Measurements on GeO2 (P3221) at ambient pressure find a volume of 13.53 Å³/atom (diffraction). According to AM05, quartz-type GeO2 (pressurized to 4.5 GPa) has a V/N of 12.6 Å³ per atom.
According to GFN1-xTB (tight binding), a sheet of NbSe2 (+1.2% biaxial strain in its plane) (remark: without LO-TO splitting) has a top zone-centre optical mode of 254 cm⁻¹.
At the MACE-MPA-0 (machine-learned potential) level, WTiO4 [No. 65] (remark: doubtful: it relaxed to a cell whose proportions differ from the given one's by over 8%) shows an incompressibility of 190 GPa.
Measurements on La2O3 (Ia-3) find a volume of 18.62 Å³/atom (diffraction). At the MACE-MPA-0 (machine-learned potential) level, La2O3 [No. 191] (relaxed from P321) shows a V/N of 22.9 Å³ per atom.
According to DFT-LDA, HfCrN2 [No. 187] (using the HfWN2 cell parameters) (remark: doubtful) has a calculated VBM–CBM gap of 0.00 eV.
At the GGA-PBEsol level, InSbSeTe2 [No. 8] shows a V/N of 29.8 Å³ per atom.
According to GGA-PBE, TiNbO4 [I-4m2] (+3.38% shear strain between [100] and [001]) has a density of states N(E) averaged over approximately EF ± 0.2 eV of 0.558 states/eV per atom, a spin polarization ratio near the Fermi energy of 60.22 %, a maximum local spin moment of 0.418 μ_B, a strain energy per atom of 1.009 meV/atom and a shear component of the stress tensor of 0.911 GPa.
According to GGA-PBE, CsSn2Cl5 [No. 140] (under biaxial strain of +2% in the (001) plane) has a strain energy per atom of 1.511 meV/atom and an average in-plane stress (σxx + σyy)/2 (tensile > 0) of 0.437 GPa.
At the DFT-LDA level, PbZnO2 [No. 99] shows a calculated minimum direct band gap of 1.795 eV.
At the r²SCAN level, ZnBi [No. 61] ((001) plane strained biaxially by +4.5%, remaining dimensions unchanged) shows a density of states N(E) averaged over approximately EF ± 0.4 eV of 0.127 states/eV per atom.
At the HSE06@PBE level, GeHf5N8 [I-4] shows a calculated minimum direct band gap of 3.144 eV.
At the MACE-MPA-0 (machine-learned potential) level, TaTi3Si3Ge [No. 25] (under biaxial strain of -2.4% in the (001) plane) shows a V/N of 14.9 Å³ per atom.
According to DFT-LDA, MnTa2Fe [No. 123] has a density of states N(E) averaged over approximately EF ± 0.2 eV of 0.720 states/eV per atom, an average band velocity magnitude at EF of 3.337 10⁵ m/s, a spin polarization ratio near the Fermi energy of 44.29 % and a maximum local spin moment of 0.699 μ_B.
According to GGA-PBEsol, CoNi2TeO6 [R3] (+4.5% shear strain between [11-20] and [0001]) has a maximum local spin moment of 2.484 μ_B.
At the PET-OMat-S (machine-learned potential) level, Mg3Ag2Te4 [P-43m] shows a V/N of 31.7 Å³ per atom.
According to DFT-LDA, In3GaSe3S [P3m1] (-4.5% biaxial strain in the (0001) plane) has a V/N of 24.9 Å³ per atom.
At the SCAN level, Hg3Sb [Pmmm] shows a V/N of 25.6 Å³ per atom.
In the lab, Ba2YNbO6 (Fm-3m) shows a band gap of 3.8 eV (powder, diffuse reflectance). At the GGA-PBEsol level, Ba2YNbO6 [No. 225] shows a calculated minimum direct band gap of 3.036 eV.
According to WC, Nb3WO8 [No. 12] (under biaxial strain of -0.75% in the (001) plane) has a calculated VBM–CBM gap of 0.00 eV.
In the lab, unstrained Pd0.5Co0.5 (alloy) shows a band gap of 0 eV (metallic, no gap). At the vdW-DF level, CoPd [P4/mmm] (-1% biaxial strain in the (001) plane) shows a calculated VBM–CBM gap of 0.00 eV.
According to GFN1-xTB (tight binding), ordered Sn0.25Ge0.125Si0.625 [No. 8] has a V/N of 24.3 Å³ per atom.
According to GGA-PBE, BiAlO3 [No. 160] ([11-20] axis strained uniaxially by +0.75%) has an electron effective mass of 0.32 m₀.
According to SevenNet-0 (machine-learned potential), Ge2SiN4 [R3m] has a V/N of 9.6 Å³ per atom.
At the PET-OMAD-S (machine-learned potential) level, ordered Ga0.6Al0.4As0.4Sb0.6 [No. 160] shows a heat of formation of -0.21 eV atom⁻¹.